DFT results

According to PBE+U, europium cobalt carbide (EuCo2C2) (I4/mcm) has a magnetization M of 1.41 μ_B/atom.
According to PBEsol, MgZn4S4Se (R3m) (+4.5% [0001] uniaxial strain) (remark: doubtful: the cell isn't fully relaxed) has a theoretical Eg of 0.99 eV.
According to PBEsol, thallium gallium antimonide (TlGaSb2) (P-4m2) has a Hill shear modulus of 19.87 GPa, a Hill Young's modulus EH of 51.61 GPa, an elastic constant C11 of 72.05 GPa, an elastic constant C12 of 22.89 GPa, an elastic constant C13 of 33.24 GPa and an elastic constant C33 of 61.33 GPa.
According to PBE, TaNbCN (Cm) (+1.2% [100] uniaxial strain) has a unit cell dimension a of 7.836 Å, a unit cell dimension b of 3.000 Å, a unit-cell edge length c of 5.226 Å, a D_calc of 11.02 g/cm3, a ⟨dNN⟩ of 2.230 Å and a d_min(Nb–first shell) of 2.223 Å.
At the LDA level, InGa5As2N8 (P-42m) shows a N(E) within ~0.4 eV of EF of 0.148 states/eV per atom.
According to r2SCAN, ordered SnS0.4Se0.6 (R-3m) has a formation enthalpy of -0.41 eV atom⁻¹.
At the PBEsol level, a sheet of Ga2TeSe (+4.5% uniaxial strain along a shortest lattice vector, other dimensions held) (remark: doubtful) shows a conduction band minimum below the vacuum level of 4.73 eV.
According to PBE, ordered Sn0.5Si0.5C (P-4m2) (biaxial ε∥ = +0.8%, (001) plane) has an E_strained − E_unstrained of 1.523 meV/atom and an average of the two in-plane principal stresses (tension taken as positive) of 2.353 GPa.
At the LAK level, a sheet of Sn3Se5S (biaxial in-plane strain ε = +2%) (remark: doubtful) shows a conduction band minimum below the vacuum level of 5.26 eV.
According to PBEsol, titanium vanadium oxide (TiVO4) (Pmn21) has a N(E) within ~0.4 eV of EF of 0.349 states/eV per atom, a spin polarization P close to the Fermi level of 85.48 % and a maximum local spin moment of 0.976 μ_B.
According to TPSS, titanium molybdenum sulfide (Ti3MoS8) (P-6m2) (remark: doubtful) has a N(E) within ~0.4 eV of EF of 0.261 states/eV per atom.
At the PBEsol level, yttrium gallium nitride (Y5Ga2N7) (R3m) (cell parameters taken from In5Ga2N7) shows a ⟨dNN⟩ of 2.048 Å and a ⟨d⟩ from the Y site to its 4 NNs of 2.149 Å.
According to PBEsol, SrFe2ZrO6 (Imm2) (+0.5% biaxial strain in the (001) plane) has a magnetization M of 0.60 μ_B/atom.
At the PBE level, cobalt nickel antimonide (CoNiSb6) (C2/m) (biaxial ε∥ = -1%, (001) plane) shows a N(E) within ~0.4 eV of EF of 0.402 states/eV per atom, an E_strained − E_unstrained of 2.329 meV/atom and an average of the two in-plane principal stresses (tension taken as positive) of -1.544 GPa.
According to rSCAN, SnAl2 (Immm) (at 4 GPa) has a theoretical Eg of 0.00 eV.
At the MACE-MPA-0 (machine-learned potential) level, MnCuP (P-62m) (remark: without LO-TO splitting) shows a maximum zone-center phonon frequency (no LO-TO splitting) of 321 1/cm.
According to revPBE, cobalt palladium germanide (CoPdGe2) (P21) has a N(E) within ~0.2 eV of EF of 0.505 states/eV per atom.
At the PBE level, MoN (P63/mmc) (+1.6% biaxial strain in the (0001) plane) shows a (0001) out-of-plane strain of -0.862 %.
According to PET-MAD-S 1.6 (machine-learned potential), Al4PSb2As (Pmm2) has a V/N of 25.4 Å³ per atom.
At the LDA level, Ni2Cu3Al intermetallic (Pm) (biaxial ε∥ = +2.4%, (001) plane) shows a magnetization M of 0.11 μ_B/atom.
According to PBEsol, LiCaAgAl intermetallic (F-43m) has a B0 of 47 GPa.
According to MACE-MPA-0 (machine-learned potential), scandium tantalum oxide (ScTaO4) (P-4m2) (remark: without LO-TO splitting) has a maximum zone-center phonon frequency (no LO-TO splitting) of 647 1/cm.
According to r2SCAN, HfZrCSe (R3m) (biaxial ε∥ = +2.4%, (0001) plane) (remark: doubtful) has a Fermi-surface average of vF of 5.167 10⁵ m/s.
At the PBEsol level, potassium rubidium chromium oxide (KRbCr2O3) (R-3m) shows a V/N of 23.6 Å³ per atom.
At the PBEsol level, a sheet of vanadium niobium selenide (VNbSe4) (cell parameters taken from VNbS4) shows a N(E) within ~0.2 eV of EF of 1.046 states/eV per atom.
According to LDA, yttrium aluminum oxide (YAlO3) (R-3c) has a V/N of 9.7 Å³ per atom. Experiment gives YAlO3 (P63/mmc) a volume of 12.34 Å³/atom (diffraction).
According to PET-OMAD-S+D3(BJ) (machine-learned potential), MoSeTe (P-3m1) (biaxial ε∥ = -1.2%, (0001) plane) (remark: without LO-TO splitting) has a maximum zone-center phonon frequency (no LO-TO splitting) of 330 1/cm.
At the PBEsol level, tin sulfide (SnS2) (Fd-3m) shows a harmonic mean of the directional hole effective masses of 0.814 m_0.
At the GFN1-xTB (tight binding) level, ordered Sn0.625Ge0.375 (P-43m) (biaxial ε∥ = +2.4%, (001) plane) shows a V/N of 30.1 Å³ per atom.
According to PW91, Cd5Zn5S2Se8 (Cm) (remark: doubtful: it includes the strain energy of another functional's geometry) has a formation enthalpy of -0.66 eV atom⁻¹.
At the r2SCAN level, TlNiO2F2 (P21/m) shows a magnetization M of 0.17 μ_B/atom.
At the PBEsol level, tetragonal perovskite SrHfO3 (biaxial ε∥ = -1.5%, (001) plane) shows a V/N of 13.2 Å³ per atom.